Simulation summary

Crystal	Symmetry	System	Method	Remark	Calculated E_gap [eV]	measured
Ca6SnGeO2	Fm-3m	-	r2SCAN+rVV10	doubtful: the gap is so narrow that the bands may be crossed or inverted	0.12	-
Si2GeO6	C222, No. 21	-	PBEsol	-	4.45	-
ordered WTaS1.5Te2.5	P3m1, No. 156	-	r²SCAN	-	0.00	-
Ag2Ga2SeS3	C2	-	PBEsol	doubtful	0.68	-
CsTlClI	P4mm	(110) surface, 13.7 Å film	WC	-	3.04	-
Se2S	C2, No. 5	-	rev-vdW-DF2	-	0.88	-
In3AsSb2	Imm2, No. 44	(010) surface, 20.7 Å thick film	PBE	doubtful: the gap is so narrow that the bands may be crossed or inverted	0.05	-
L12 Fe3Ga	Pm-3m	(111) surface, 8.3 Å film	PBEsol	-	0.00	-
PbCdSSe	R3m, No. 160	(11-20) surface, 10.4 Å thick film	PBE	-	1.55	-
Pt2GeSi	P21/m	(010) surface, 7.4 Å film	PBEsol	-	0.00	-
BaCa2S3	P-3m1, No. 164	(11-20) surface, 8.3 Å thick film	HSE06@PBE	-	3.29	-
rutile zinc difluoride	-	-	HSE06@PBE	-	5.93	band gap = 7.0 eV
Ga2CS	R3m, No. 160	(11-20) surface, 5.3 Å thick film	HSE06@PBE	-	1.27	-
SnTe	R-3m	sheet, 1 layer	LDA	-	0.56	SnTe (ferroelectric distorted rock salt, 1 unit cell thick, Fm-3m): band gap = 1.5 eV (few layers, film, 0.63 nm, (001) face, 4.7 K, scanning tunneling spectroscopy)
ScTaO4	P-1	(010) surface, 10.2 Å film	HSE06	-	3.40	-
ordered Ba0.5Ca0.5SnO3	Fm-3m, No. 225	-	PW91	-	0.99	-
ilmenite-type MgGeO3	R-3	-	HSE06@PBE	-	5.74	MgGeO3 (Pbca): optical gap = 5.68 eV (polycrystal, 295 K, diffuse reflectance)
HfPtS4	P2/m, No. 10	2D sheet, layer number N = 1	HSE06@PBE	doubtful: the cell's symmetry or starting geometry may have kept it from a lower structure	1.53	-
orthorhombic MgSiN2	Pna21	(010) surface, 9.7 Å film	HSE06@PBE	-	4.17	bulk MgSiN2 (wurtzite-type superstructure, orthorhombic, Pna21): band gap = 5.6 eV (powder, X-ray absorption and emission spectroscopy)
NbWS4	Pmmn, No. 59	2D sheet, 2 monolayers	PBE+D3(BJ)	-	0.00	-
ordered Sn0.375Si0.625	Cm, No. 8	-	SCAN	-	0.00	-
ordered Hf0.5Zr0.5SiO4	I-4m2, No. 119	-	HSE06	-	6.77	-
YAl3N4	C2/m, No. 12	-	HSE06@PBE	-	3.13	-
Cu2Bi2Al2S3Cl8	P6_3/m, No. 176	2D sheet, layer number N = 1	HSE06	-	2.33	-